- Rb3BeCl5 in Fm-3m: hybrid DFT (HSE06) theoretical energy gap 5.92 eV
- alpha-SrSiO3: r²SCAN0 theoretical energy gap 7.55 eV
- CrBrCl in Cm: r²SCAN+rVV10 cell volume per atom 24.4 Å3/atom
- orthorhombic NdMnO3, double counting: following, kelvin: 600: PBEsol+DMFT at 600 K, paramagnetic (remark: 4f levels left out; 4f moments left out) charge gap of the paramagnetic DMFT solution 0.0 eV, DMFT long-time local moment along one axis in the paramagnetic state, maximum over sites 3.9 Bohr magnetons, largest DMFT instantaneous on-site magnetic moment (z component) 3.99 Bohr magnetons
- Er3Re2Si3 in P6_3/mcm, #193: DFT (r2SCAN) (remark: 4f moments left out) magnetization M 0.00 μ_B/atom
- LuOBr in P4/nmm, #129: DFT (r2SCAN) cell volume per atom 20.4 Å3/atom [experimental value: volume 19.73 Å³/atom (293 K, diffraction)]
- In2TiBr6 in P4/mnc, #128, gap: HSE06, wavelength: 589, thickness: 500: an independent-particle absorption spectrum (r²SCAN+rVV10, shifted to HSE06's gap) theoretical energy of the absorption threshold above the fundamental gap 0.35 eV, RI at 589 nm 3.40, Δn at 589 nm 0.164
- I in P3_121, #152: DFT-PBE cell volume per atom 47.8 Å3/atom [experimental value: I (Cmce): volume 42.63 Å³/atom (diffraction)]
- IrReO6 in R-3, #148: DFT (r2SCAN) ΔHf -1.19 eV atom⁻¹
- La2NiTiO6 in P2_1/m, #11: DFT-PBE ΔHf -2.83 eV atom⁻¹
- K2ReF6 in P-3m1, #164: DFT-PBE cell volume per atom 16.2 Å3/atom [experimental value: volume 15.34 Å³/atom (diffraction)]
- ScTi3S6 in R-3, #148: DFT (r2SCAN) (remark: the magnetic order is undecided) magnetization M 0.00 μ_B/atom
- K5Mo11O31 in P1, #1: r²SCAN+U (remark: the magnetic order is undecided) magnetization M 0.10 μ_B/atom
- AgPdF3 in Imma, element: Pd: r²SCAN+U+V (U and V by linear response) band gap calculated with r²SCAN+U+V 2.38 eV
- beta-LiGaO2: an optimally tuned hybrid with spin-orbit coupling theoretical energy gap 6.42 eV [experimental value: band gap 5.6 eV (powder, optical band gap)]
- Ba2EuTaO6 in R-3, #148: DFT (r2SCAN) theoretical density 7.56 g/cm3, E_compound − E_competing phases -59 meV/atom, cohesive energy of the solid 6.39 eV atom⁻¹
- NaMn2InS4 in P-3m1, #164: DFT (r2SCAN) theoretical minimum direct energy gap 1.91 eV
- Sr2CoTcO6 in P-1, #2: r²SCAN+U theoretical density 5.83 g/cm3, E_compound − E_competing phases -27 meV/atom
- LiFeN in Pnma, #62: r²SCAN+rVV10 cell volume per atom 11.1 Å3/atom
- MnCN2 in P6_3/mmc, #194: hybrid DFT (HSE06) ΔHf -0.28 eV atom⁻¹
- Ag3AsS4 in Pmn2_1, #31: r²SCAN+rVV10 ΔHf -0.14 eV atom⁻¹
- K2MnAuF8 in C2/m, #12: r²SCAN+U+rVV10 cell volume per atom 15.1 Å3/atom
- MnGaAl in P4/nmm, #129: DFT (r2SCAN) theoretical density 5.64 g/cm3, E_compound − E_competing phases 51 meV/atom, cohesive energy of the solid 3.40 eV atom⁻¹, N(EF) 0.35 per eV per atom
- Ba3(ClO4)2Cl4 in Imm2, #44: hybrid DFT (HSE06) theoretical energy gap 6.85 eV
- Ca3Sn5 in P21/m: DFT (r2SCAN) theoretical density 4.88 g/cm3, E_compound − E_competing phases 65 meV/atom, cohesive energy of the solid 3.35 eV atom⁻¹, N(EF) 0.22 per eV per atom
- orthorhombic Ag2SO4 in Fddd, #70: r²SCAN+D4 theoretical density 5.49 g/cm3, E_compound − E_competing phases -104 meV/atom [experimental value: density 5.45 g/cm³ (orthorhombic, 302.4 K)]
- BaMn2Ge2 in I4/mmm, #139: DFT-PBE ΔHf -0.27 eV atom⁻¹
- YBeB in P6_3/mmc, #194: DFT (r2SCAN) maximum on-site magnetic moment 0.09 Bohr magnetons, net magnetization 0.07 T, Fermi-level spin polarization magnitude 34 %, energy of the lowest non-ferromagnetic order relative to the ferromagnetic state 22 meV per magnetic atom
- PtAuF6 in Cmcm, #63: DFT (r2SCAN) ΔHf -1.29 eV atom⁻¹
- Nd2Os3Si3 in P4/nmm, #129, non-spin-polarized: DFT (r2SCAN) cell volume per atom 18.7 Å3/atom
- Ac3SbSe3 in C2: r²SCAN+rVV10 theoretical density 7.97 g/cm3, E_compound − E_competing phases -3 meV/atom, cohesive energy of the solid 5.34 eV atom⁻¹
- LiMn6Ga2Ge4 in P6/mmm, #191, double counting: fixed, kelvin: 600: PBEsol+DMFT at 600 K with a fixed double counting magnetic-ion PDOS normalized to the total DOS at the poorer DMFT gap edge (0 when the gap is absent or determined by a wide band) 0.0 %